Simulation summary

At the GGA-PBE level, GdPd2Sn (Fm-3m) shows a calculated band-gap energy of 0.00 eV.
According to r2SCAN+U, Na₄Ti₂Ta₂O₁₁ (R3̄m) has a calculated band-gap energy of 3.34 eV.
According to r2SCAN meta-GGA, Ca₃Ir (P4₂/mnm) has a calculated band-gap energy of 0.00 eV.
At the r2SCAN meta-GGA level, SrSm₃C (Pm3̄m) (remark: 4f levels left out) shows a calculated band-gap energy of 0.00 eV.
As measured, Cs2ZrCl6 (Fm-3m) has an optical gap of 4.77 eV (nanostructure, UV-visible absorption onset). According to HSE06 hybrid DFT, Cs₂ZrCl₆ (Fm3̄m) has a calculated band-gap energy of 4.95 eV.
According to HSE06 hybrid DFT, Na₂ZnF₄ (Pbam) has a calculated band-gap energy of 6.94 eV.
In the lab, KCuThS3 (Cmcm) shows a band gap of 2.95 eV (optical measurement). At the r2SCAN meta-GGA level, KCuThS₃ (Cmcm) shows a calculated band-gap energy of 2.26 eV.
According to r2SCAN meta-GGA, Ru₂FeSi (Fm3̄m) has a calculated band-gap energy of 0.00 eV.
At the r2SCAN+rVV10 level, KCu₃S₃ (C2/m) shows a calculated band-gap energy of 0.00 eV.
At the GW (G0W0 from HSE06) level, Sr₂BN₂(N₃) (C2/m) (start: HSE06) shows a calculated band-gap energy of 4.74 eV.
According to HSE06 hybrid DFT, TlCuMgSe2 (I-4m2) has a calculated band-gap energy of 1.92 eV.
According to HSE06 hybrid DFT, RbAuBrCl₂ (P4/m) has a calculated band-gap energy of 0.35 eV.
At the GGA-PBEsol level, Li₅Cu₉S₉ (P3m1) shows a calculated band-gap energy of 0.00 eV.
According to r2SCAN+U+rVV10, AgFeCl₆ (R3) has a calculated band-gap energy of 0.69 eV.
According to an optimally tuned hybrid with spin-orbit coupling, Ba₂InSbO₆ (Fm3̄m) has a calculated band-gap energy of 3.38 eV.
According to GW (G0W0 from r2SCAN), CsZnAuS₂ (Cmme) (start: r²SCAN) has a calculated band-gap energy of 3.26 eV.